When AlH3 [R-3c] (uniaxially strained by +1% along [0001]) is calculated with LDA, the atomic volume is 7.8 Å³ per atom. Experiment gives unstrained AlH3 (Pnnm) a volume of 9.52 Å³/atom (293 K, diffraction).

We ran LDA on Ge-I and found that its atomic volume is 21.8 Å³ per atom. Experiment gives it a volume of 22.64 Å³/atom (298 K, diffraction).

When IrCoNi2Si4 [Pm] (+1.5% equibiaxial strain in (001)) is calculated with PBE, the atomic volume is 13.0 Å³ per atom.

When CuSnO2 [P4mm] (-3.6% equibiaxial strain in (001)) is calculated with PBE+D3(BJ) (remark: doubtful), the atomic volume is 15.2 Å³ per atom.

When CdMg4S5 [R3m] is calculated with BLYP, the atomic volume is 24.4 Å³ per atom.

We ran PBE on Au2PdSn2Sb [P-4m2] and found that its atomic volume is 23.9 Å³ per atom.

When AuMn2CoO4 [Pmmm] is calculated with MACE-MPA-0 (machine-learned potential), the atomic volume is 11.5 Å³ per atom.

When RuIr [P-6m2] (-1.2% equibiaxial strain in (0001)) is calculated with CHGNet 0.3.0 (machine-learned potential), the atomic volume is 14.1 Å³ per atom.

We ran PBE on InBSb2 [R3m] and found that its atomic volume is 26.8 Å³ per atom.

We ran LDA on corundum-type In2S3 and found that its atomic volume is 21.5 Å³ per atom. Measurements on it find a volume of 21.83 Å³/atom (diffraction).

We ran PET-OMAD-S (machine-learned potential) on ordered Cs0.5Rb0.5CuHfN2 [I-42m] and found that its atomic volume is 18.5 Å³ per atom.

When TiReS4 [P-6m2] (at a pressure of 2 GPa) is calculated with rev-vdW-DF2, the atomic volume is 17.6 Å³ per atom.

We ran PBEsol on Cu2CdSnTe4 [I-42m] (at 1.5 GPa) and found that its atomic volume is 28.7 Å³ per atom.

We ran rev-vdW-DF2 on SbBAs2 [P3m1] and found that its atomic volume is 22.5 Å³ per atom.

We ran PBE on MnFePtCo9 [P3m1] (+2% equibiaxial strain in (0001)) and found that its atomic volume is 11.9 Å³ per atom.

When ordered InP0.25As0.75 [Pmm2] (+3.6% equibiaxial strain in (001)) is calculated with LDA, the atomic volume is 27.4 Å³ per atom.

When ordered MgS0.25Se0.25Te0.5 [Amm2] is calculated with PET-MAD-S 1.6+D3(BJ) (machine-learned potential), the atomic volume is 28.3 Å³ per atom.

We ran LDA on γ-Si3N4 and found that its atomic volume is 8.1 Å³ per atom. In the lab, Si3N4 (P63/m) shows a volume of 10.39 Å³/atom (200 K, diffraction).

When Ga6InSb7 [R3m] is calculated with PBE, the atomic volume is 31.0 Å³ per atom.

When In5P2AsBi2 [Cm] is calculated with PET-OMAD-S (machine-learned potential), the atomic volume is 30.3 Å³ per atom.

We ran PBEsol on Bi2O2Se [I4/mmm] (+3.6% equibiaxial strain in (110)) and found that its atomic volume is 19.2 Å³ per atom. Experiment gives unstrained Bi2O2Se (I4/mmm) a volume of 18.49 Å³/atom (diffraction).

We ran r2SCAN+D4 on fluorite CdF2 [Fm-3m] and found that its atomic volume is 12.9 Å³ per atom. Measurements on it find a volume of 13.03 Å³/atom (diffraction).

We ran PBEsol on wurtzite CdS (-1.2% equibiaxial strain in (0001)) and found that its atomic volume is 24.5 Å³ per atom. As measured, unstrained CdS (P63mc) has a volume of 25.12 Å³/atom (diffraction).

When ordered Mg0.25Zn0.75O [P3m1] (-2.4% equibiaxial strain in (11-20)) is calculated with PBEsol, the atomic volume is 11.6 Å³ per atom.

We ran EAM (force field) on alpha2-Ti3Al (uniaxially strained by +1% along [0001]) and found that its atomic volume is 17.3 Å³ per atom. Experiment gives unstrained Ti3Al (P63/mmc) a volume of 16.72 Å³/atom (300 K, diffraction).

We ran r2SCAN+rVV10 on SnMoSe3Te [P3m1] and found that its atomic volume is 25.1 Å³ per atom.

When V5CoAs3 [P63/mcm] is calculated with PBE, the atomic volume is 13.4 Å³ per atom.

When B20 CoSi [P213] (+2.4% biaxial strain in the (111) plane) is calculated with PBEsol, the atomic volume is 10.9 Å³ per atom.

We ran PBE on ZrFeAuIn [P4mm] and found that its atomic volume is 18.3 Å³ per atom.

We ran SevenNet-0 (machine-learned potential) on InGaO3 [R3c] and found that its atomic volume is 11.5 Å³ per atom. As measured, InGaO3 (P63/mmc) has a volume of 11.42 Å³/atom (diffraction).

We ran PBEsol on Ni6GeSi2 [P-6] (at a pressure of 9 GPa) and found that its atomic volume is 10.5 Å³ per atom.

We ran PBEsol on NbMoPt6 [P-6m2] (-2% uniaxial strain along [0001]) and found that its atomic volume is 15.1 Å³ per atom.